How well do first-principles methods describe CeCoIn5 (P4/mmm)?

Volume: calculated: DFT-HSE06 23.92 Å³/atom; r2SCAN+rVV10 22.58 Å³/atom; HSE06+D3 22.36 Å³/atom; optB88-vdW 23.21 Å³/atom; DFT-PBE 23.29 Å³/atom; BLYP 25.12 Å³/atom; DFT (LDA) 21.29 Å³/atom; LAK 25.11 Å³/atom; RPBE 24.11 Å³/atom; DFT-r2SCAN 22.99 Å³/atom; AM05 21.94 Å³/atom; PBE0 23.78 Å³/atom; DFT-PBEsol 22.02 Å³/atom; PBE+D3 22.36 Å³/atom | measured: 22.80 Å³/atom (diffraction)
Lattice constant c: calculated: vdW-DF-cx 7.453 Å; DFT-PBEsol 7.422 Å; DFT (LDA) 7.342 Å; optB86b-vdW 7.492 Å; DFT-HSE06 7.54 Å; DFT-PBE 7.562 Å; PBE0 7.542 Å; r2SCANh 7.502 Å; PBE+D3 7.463 Å; BLYP 7.762 Å; DFT-r2SCAN 7.492 Å; r2SCAN+D4 7.469 Å; vdW-DF3-opt2 7.504 Å; revPBE 7.624 Å | measured: 7.54 Å (diffraction); 7.551 Å (tetragonal)
Band gap: calculated: DFT-PBE 0.00 eV; DFT-r2SCAN 0.00 eV | measured: 0 eV (a metal, no gap)
Bulk modulus: calculated: DFT-PBE 65.8 GPa; BLYP 49.3 GPa; r2SCAN+D3 69.6 GPa; RPBE 58 GPa; revPBE+D3 75.8 GPa; DFT-PBEsol 78.5 GPa; revTPSS 80.1 GPa; DFT-r2SCAN 65.4 GPa; r2SCAN+rVV10 69.8 GPa; PBE+D3 74.3 GPa; vdW-DF2 47.4 GPa; revPBE 60.1 GPa; r2SCAN+D4 68.1 GPa; DFT (LDA) 86.4 GPa | measured: 78.2 GPa (tetragonal HoCoGa5 type, powder, 295 K, high-pressure x-ray diffraction); 72.8 GPa
Debye temperature: calculated: DFT-r2SCAN 262 K | measured: 161 K
Lattice constant a: calculated: rVV10 4.672 Å; DFT-HSE06 4.712 Å; DFT-PBE 4.643 Å; LAK 4.804 Å; BLYP 4.76 Å; RPBE 4.698 Å; DFT-PBEsol 4.557 Å; DFT (LDA) 4.506 Å; DFT-r2SCAN 4.635 Å; r2SCANh 4.674 Å; PBE+D3 4.579 Å; r2SCAN+D4 4.615 Å; r2SCAN+rVV10 4.604 Å; PBE0 4.698 Å | measured: 4.613 Å (tetragonal); 4.613 Å (time-of-flight neutron powder diffraction)